First-principles data

Co2HMnO6 (Cm, monoclinic); HSE06; computed bandgap: 0.7 eV
Ba3PbSe4 (Pm-3m); HSE06; computed bandgap: 2.1 eV
Cu5HO30Ta6Ti6 (P1, triclinic); r2SCAN; computed bandgap: 1.4 eV
CsSrI3 (Pnma); HSE06; computed bandgap: 4.8 eV
V2Pd2Pt (Immm); r2SCAN; computed bandgap: 0.0 eV
I3K2Na4P (P-3m1, trigonal); HSE06; computed bandgap: 1.1 eV
Li6MnO4 (P42/nmc); HSE06; computed bandgap: 4.1 eV
ordered Hf0.5Zr0.5O (P-6, hexagonal); HSE06; computed bandgap: 0.0 eV
Cd4F4H6MgO8Pb (Pm, monoclinic); GW (G0W0@HSE06); computed bandgap: 4.0 eV
Mg2ZrAu (Pmc21); r2SCAN; computed bandgap: 0.0 eV
CuFeRh2O5 (P63/mmc); r2SCAN+U; computed bandgap: 1.0 eV
MgW3N6 (R3m); HSE06; computed bandgap: 2.0 eV
BeGaN5Sc2Zr (P3m1, trigonal); r2SCAN; computed bandgap: 1.3 eV
Ca3CoO6Zn (R-3c, rhombohedral); r2SCAN+U; computed bandgap: 1.6 eV
ZnGe2(NH3)2(CH3)2S4 (I2_12_12_1, orthorhombic); HSE06; computed bandgap: 4.1 eV
Os7Ir3B10 (P-6m2), no spin; r2SCAN; computed bandgap: 0.0 eV
F5TeTl (Pnma, orthorhombic); r2SCAN+rVV10; computed bandgap: 4.9 eV
H2InO4Rh (Pm, monoclinic); HSE06; computed bandgap: 3.2 eV
Ag2CuF6 (Pnnn, orthorhombic); r2SCAN; computed bandgap: 0.0 eV
GeMn2Se6Ta (P3, trigonal); r2SCAN+rVV10; computed bandgap: 0.0 eV
Cd2HgPt3 (Cmcm, orthorhombic); HSE06; computed bandgap: 0.0 eV
La2NiMnO6 (P-1); PBE0; computed bandgap: 3.3 eV [experiment: La2NiMnO6 (monoclinic B-site ordered double perovskite, P21/c): band gap 1.42 eV (ceramic, UV-visible absorption)]
AgNiPS4 (P1, triclinic); r2SCAN+rVV10; computed bandgap: 0.0 eV
BiGdO3 (P6_3cm, hexagonal); HSE06; computed bandgap: 2.9 eV [experiment: BiGdO3 (fluorite-type cubic, Fm-3m): band gap 2.25 eV (powder, UV-Vis diffuse reflectance)]